Fe2RbAs2 (space group No. 139), (101)-oriented surface, 3.6-Å-thick slab by CHGNet 0.3.0 (machine-learned potential) -> γ_surf 0.60 J/m²
L12 Fe3Pt (space group Pm-3m), Pb substituting for Pt, 25% Pb by DFT (PBEsol) -> cell parameter a 3.714 angstrom, average of the 12 shortest interatomic distances from the doping site 2.673 angstrom
MoTiN2 (space group No. 164) by DFT (PBEsol) -> DOS within ~0.4 eV of EF 0.338 states/eV per atom
Zr2SSe2Te, 2D slab by rev-vdW-DF2 -> calculated band gap Eg 0.00 eV
MoSiC2 (space group P3m1), neutral Mo vacancy (site 2 of 2), 32-atom cell by DFT (PBEsol) -> DOS within ~0.4 eV of EF 0.417 states/eV per atom
Zr3CN2 (space group P-3m1), (10-10) surface, 8.5 Å film by DFT (PBE) (remark: doubtful: it includes the strain energy of another functional's geometry) -> γ_surf 2.69 J/m²
B3 AlAs, neutral As-on-Al antisite defect, supercell of 54 atoms by DFT (PBE) -> average nearest-neighbor outward relaxation at the defect site 0.131 angstrom, maximum change in position of a host atom 0.131 angstrom
1T-TaSe2, Ti-on-Ta substitution, -3% biaxial strain in the (0001) plane, 1/9 doping by PET-MAD-S 1.6 (machine-learned potential) (remark: doubtful: it includes the strain energy of another functional's geometry) -> substitutional energy -1.19 eV
HfMg (space group No. 166) by r2SCAN meta-GGA -> cell parameter a 3.054 angstrom, unit cell dimension c 16.20 angstrom
In4As3P (space group P-43m), neutral O interstitial, 32-atom cell by DFT (PBEsol) -> calculated electronic gap between occupied and empty levels 0.000 eV
FeB-type NiY, (010)-oriented surface, 4.1-Å-thick slab by DFT (PBE) (remark: doubtful: it includes the strain energy of another functional's geometry) -> γ_surf 1.23 J/m²
γ''-Ni3Nb, (100)-oriented surface, 7.2-Å-thick slab by DFT (PBEsol) -> γ_surf 2.91 J/m²
WThB4 (space group No. 65), (010)-oriented surface, 14.4-Å-thick slab by r²SCAN+SOC (remark: doubtful: it includes the strain energy of another functional's geometry) -> γ_surf 2.33 J/m²
ordered Mg0.5Zn0.5O (space group No. 187), (11-20)-oriented surface, 3.5-Å-thick slab by HSE06@PBE -> IP 6.28 eV
ordered PbSe0.25S0.75 (space group No. 221) by PET-MAD-S 1.6 (machine-learned potential) -> E_form -0.69 eV per atom
bixbyite In2O3, neutral H interstitial, 40-site supercell, μ_In at the In-rich limit by DFT (PBEsol) (remark: doubtful) -> formation enthalpy 0.13 eV
Sn2Ge4TeSe5 (space group P1) by DFT (PBEsol) -> mass density 5.996 g/cc, average nearest-neighbor distance 2.706 angstrom, cell parameter a 7.067 angstrom, cell length b 7.072 angstrom, unit cell dimension c 7.109 angstrom, mean bond length at the Te site for 6-fold coordination 2.987 angstrom
Na3SbO3 (space group No. 217), neutral vacancy on the Sb sublattice, supercell of 28 atoms by AM05 -> calculated largest Eg near the Fermi energy 2.516 eV, calculated electronic gap between occupied and empty levels 0.000 eV
KMgSb (space group P63mc), (10-10) surface, 4.2 Å film by PBE0@PBE -> IP 4.26 eV
Ru2Y5 (space group No. 15), (001)-oriented surface, 10.7-Å-thick slab by DFT (PBE) (remark: doubtful: it includes the strain energy of another functional's geometry) -> γ_surf 1.36 J/m²
MnTaSi (space group No. 157) by DFT (PBEsol) -> cell parameter a 6.342 angstrom, unit cell dimension c 3.459 angstrom
Ga4Rb3CsS8 (space group No. 5) by r2SCAN meta-GGA -> mass density 3.246 g/cc, average nearest-neighbor distance 2.601 angstrom, cell parameter a 11.07 angstrom, cell length b 11.77 angstrom, unit cell dimension c 7.480 angstrom, lattice parameter β (conventional cell) 103.9 °
InScLa2O6 (space group No. 14), (010)-oriented surface, 8.8-Å-thick slab by DFT (PBEsol) -> IP 5.73 eV
ordered In0.5Al0.5Sb (space group No. 122), (110)-oriented surface, 9.0-Å-thick slab by PW91 -> calculated band gap Eg 0.80 eV
AlLiH4 (space group No. 88), neutral vacancy on the Li sublattice, 60-atom supercell, referenced to the pure elements by PET-OMat-S (machine-learned potential) -> formation enthalpy 1.81 eV
B2 MgAu (space group Pm-3m) by PBE+D3 -> calculated band gap Eg 0.00 eV
ordered Ge0.125Si0.875 (space group No. 6), Sn-on-Ge substitution, 1 of 4 replaced by PET-OMAD-S (machine-learned potential) -> substitutional energy 0.49 eV
Ta2CaO6 (space group No. 136), (100)-oriented surface, 9.8-Å-thick slab by HSE06 hybrid DFT -> calculated Eg (direct) 4.394 eV
rock-salt AgCl (space group No. 225) by DFT (PBEsol) -> average volume per atom 20.2 Å3/atom; vs measured: volume 21.33 Å³/atom (diffraction)
VZrS2Se2 (space group No. 6) by PET-OMat-S (machine-learned potential) (remark: doubtful: it includes the strain energy of another functional's geometry) -> E_form -1.03 eV per atom
PtSnZr2Se8, 2D slab by PET-OMAD-S (machine-learned potential) -> E_form -0.77 eV per atom
PtCo2MnFe4 (space group No. 123) by PET-OMat-S (machine-learned potential) -> stiffness matrix element C44 113.5 GPa, highest Γ-point phonon frequency of the simulation cell 294.2 cm-1, energy of mixing ΔE_mix (reference states: Fe4Co3Pt and Fe4Mn3Pt, both in space group P4/mmm) 10.19 meV/atom